Volume: calculated and measured

RbCrP2O7 (P21/c): calculated: r²SCAN+U 13.39 Å³/atom | expt.: 13.28 Å³/atom (298 K, diffraction)
C12H12N2Te2 (P-1): calculated: DFT (LDA) 10.5 Å³/atom; r²SCAN+D3(BJ)-ATM+SOC 11.42 Å³/atom; PET-OMAD-S+D3(BJ) (machine-learned potential) 10.57 Å³/atom; HSE06+D3 11.71 Å³/atom; rVV10 11.27 Å³/atom | expt.: 11.63 Å³/atom (93 K, diffraction)
C10H16N4O4 (P21/c): calculated: optPBE-vdW 9.464 Å³/atom; PET-OMat-S+D3(BJ) (machine-learned potential) 9.246 Å³/atom; r²SCAN+D3(BJ) 9.109 Å³/atom; rVV10 9.234 Å³/atom; rev-vdW-DF2 9.344 Å³/atom | expt.: 8.65 Å³/atom (100 K, diffraction); 9.21 Å³/atom (150 K, diffraction)
Tl2AlF5 (Cmcm): calculated: DFT-PBE 19.37 Å³/atom; DFT-r2SCAN 18.17 Å³/atom | expt.: 19.32 Å³/atom (diffraction)